Computed values

Crystal & Symmetry & System & Theory & Remark & Result & measured \\
\hline
K2Y2B2P4O16(OH)2 & P-1 & - & DFT-r2SCAN & - & computed VBM–CBM gap 6.4 eV & - \\
GeSiS₄ & I4̄ & - & an optimally tuned hybrid (PBE-based, with a spin-orbit correction) & - & computed smallest vertical gap minus fundamental gap at the optimally tuned hybrid level 0.19 eV & - \\
Cd₈Zn₂₃PdTe₃₂ & P4̄2m & - & r2SCAN+rVV10 & - & maximum on-site magnetic moment 0.61 μ_B; magnetization 0.00 T; lowest energy among non-FM spin configurations, referenced to FM -13 meV per magnetic atom & - \\
TiMoIr₆ & Fm3̄m & - & DFT-r2SCAN & - & E_f -0.6 eV atom⁻¹ & - \\
Nb2Ir6B & Fm-3m & (111) surface & DFT-r2SCAN & - & γ_surf 2.2 J/m^2 & - \\
HgSnSe & P2₁/m & - & r2SCAN+rVV10 & - & average volume per atom 28 Å³/atom & - \\
ZnNi2WO6 & R3 & - & DFT-r2SCAN & - & shear modulus of elasticity 52 GPa; tensile modulus 138 GPa & - \\
Zr₃Ta₂C₅ & R3̄m & interstitial sulfur atom & DFT-r2SCAN & - & change in total cell magnetisation on addition of one sulfur atom 0.00 μ_B & - \\
BaAuAs (101̄2) surface & P6₃/mmc & - & DFT-r2SCAN & - & r2SCAN E_ads(N₂, molecular) -0.15 eV & - \\
Mg2Be17 & R-3m & - & r2SCAN+rVV10 & - & E_f 0.1 eV atom⁻¹ & - \\
ErSeBr & Pmmn & - & DFT-HSE06 & 4f levels left out & computed VBM–CBM gap 3.1 eV & - \\
SrSc₄Pd₅ (001) surface & P4/mmm & - & DFT-r2SCAN & on (001), nearest to Pd and Sr & ΔE‡_diss from H₂(g) (r²SCAN) 0.115 eV; E_TS for H₂ dissociation in r2SCAN 0.12 eV & - \\
Sr3B2S6 & C2/c & - & DFT-r2SCAN & - & mass per unit volume 3.07 g/cm³; formation energy ΔE_cp relative to the most competing phases -19 meV atom⁻¹; cohesive energy 4.83 eV atom⁻¹ & - \\
Mn3Sn2Ge & P6/mmm & interstitial N & DFT-r2SCAN & - & E_b of one added N atom -1.24 eV; ΔV on adding one N atom 12.3 Å3; change in total cell magnetisation on addition of one nitrogen atom 0.58 μ_B & - \\
Sc₆GeS₅ & C2/m & - & DFT-r2SCAN & - & magnetic moment 0.0 μB per atom & - \\
Ac₂Ga₂Te & R3̄m & neutral tellurium vacancy, Te-rich limit & r2SCAN+rVV10 & - & formation energy 4.5 eV & - \\
DyNi₄In₆ & P6̄m2 & - & DFT-r2SCAN & - & E_f -0.2 eV atom⁻¹ & - \\
CaBeSi2N4 & I-4 & (211) surface & DFT-r2SCAN & may be polar & γ_surf 1.3 J/m^2 & - \\
NaCuTe & P4/nmm & - & r2SCAN+rVV10 & - & mass per unit volume 5.37 g/cm³; formation energy ΔE_cp relative to the most competing phases 30 meV atom⁻¹; cohesive energy 3.16 eV atom⁻¹ & - \\
ZnGaAsS & R3m & neutral zinc vacancy, Zn-rich limit & DFT-r2SCAN & - & formation energy 2.8 eV & - \\
RbNa₂P & Pmmn & - & r2SCAN+rVV10 & - & shear modulus of elasticity 10 GPa; tensile modulus 25 GPa & - \\
indium(III) phosphide & - & start: r²SCAN & G0W0 from r2SCAN & - & minimum over k of E_c(k) − E_v(k) in r2SCAN-based G0W0 1.45 eV; lowest direct bandgap relative to the fundamental bandgap (one-shot GW from r2SCAN) 0.00 eV & band gap 1.34 eV (zincblende, 300 K, direct) \\
NbRhSi & Pnma & - & DFT-r2SCAN & - & average volume per atom 15 Å³/atom & volume 14.48 Å³/atom (diffraction) \\
Sb2Te3 & C2/m & - & G0W0 with spin-orbit coupling & - & computed VBM–CBM gap 0.4 eV & Sb2Te3 (R-3m): band gap 0.28 eV \\
Cu₇HgIn₈Te₁₆ & I4̄ & - & HSEsol & - & average volume per atom 30 Å³/atom & - \\
LuAsO4 & I41/a & - & DFT-r2SCAN & - & magnetic moment 0.0 μB per atom & - \\
La3AlC3 & Pmma & (101) surface & r2SCAN+D4 & perhaps lowered by a distortion & γ_surf 1.0 J/m^2 & - \\
hafnium triselenide & P2₁/m & - & HSE06+D3 & - & computed VBM–CBM gap 0.6 eV & band gap 1.02 eV \\
ThZn₃Ga & I4mm & - & DFT-r2SCAN & - & shear modulus of elasticity 58 GPa; tensile modulus 146 GPa & - \\
AuGe₂Si₂₁O₄₈ & C2 & - & DFT-r2SCAN & - & average volume per atom 13 Å³/atom & - \\
Y₃InN & Cmcm & neutral nitrogen vacancy & DFT-r2SCAN & - & change in total supercell magnetisation on introducing a vacancy 0.41 μ_B & - \\
ScRh3Ga2 & Cmmm & (151) surface & DFT-r2SCAN & - & WF 4.4 eV & - \\